DFT (r2SCAN) gives Zr2Te3SeCl4 (space group #8) (+1.5% shear deformation between [100] and [010]) (remark: without LO-TO splitting) a highest phonon wavenumber at q = 0 (without LO–TO splitting) of 280 cm-1.
DFT (r2SCAN) predicts that TiSiC2 (space group #186) (at 5 GPa) (remark: without LO-TO splitting) has a highest phonon wavenumber at q = 0 (without LO–TO splitting) of 838 cm-1.
DFT (PBEsol) gives beta-Co2P2O7 (remark: without LO-TO splitting) a highest phonon wavenumber at q = 0 (without LO–TO splitting) of 1131 cm-1.
DFT (PBEsol) gives scheelite-type YVO4 (uniaxial [001] strain of +1%) (remark: without LO-TO splitting) a highest phonon wavenumber at q = 0 (without LO–TO splitting) of 832 cm-1. In the lab, unstrained YVO4 (I41/a) shows a highest zone-centre phonon of 829 cm⁻¹ (Raman).
PET-OMat-S (machine-learned potential) predicts that Ca2FeO2F2 (space group #139) (remark: without LO-TO splitting) has a highest phonon wavenumber at q = 0 (without LO–TO splitting) of 586 cm-1.
DFT (PBEsol) predicts that Ca8Pd3Au (space group #89) (remark: without LO-TO splitting) has a highest phonon wavenumber at q = 0 (without LO–TO splitting) of 213 cm-1.
SevenNet-0 (machine-learned potential) predicts that WFe3Si2 (space group #123) (uniaxial [100] strain of +1.5%) (remark: without LO-TO splitting) has a highest phonon wavenumber at q = 0 (without LO–TO splitting) of 364 cm-1.
hybrid DFT (HSE06) gives GdScO3 (space group Pnma) (+1% uniaxial strain along [100]) (remark: without LO-TO splitting) a highest phonon wavenumber at q = 0 (without LO–TO splitting) of 663 cm-1. In experiments on unstrained GdScO3 (Pnma), the highest zone-centre phonon is 669 cm⁻¹ (single crystal, polarized Raman scattering at room temperature).
DFT (PBEsol) predicts that KAgBiCl6 (space group #5) (remark: without LO-TO splitting) has a highest phonon wavenumber at q = 0 (without LO–TO splitting) of 255 cm-1.
rVV10 predicts that In2S3 (space group #12) (remark: without LO-TO splitting) has a highest phonon wavenumber at q = 0 (without LO–TO splitting) of 340 cm-1. Measurements on In2S3 (tetragonal defect spinel, I41/amd) find a highest zone-centre phonon of 367 cm⁻¹ (Raman scattering).
DFT (r2SCAN) gives Y3Co2Ga (space group P4/mmm) (remark: without LO-TO splitting) a highest phonon wavenumber at q = 0 (without LO–TO splitting) of 187 cm-1.
PET-OMat-S (machine-learned potential) predicts that Cs2GeCl5Br (space group #107) (uniaxial [110] strain of +0.8%) (remark: without LO-TO splitting) has a highest phonon wavenumber at q = 0 (without LO–TO splitting) of 280 cm-1.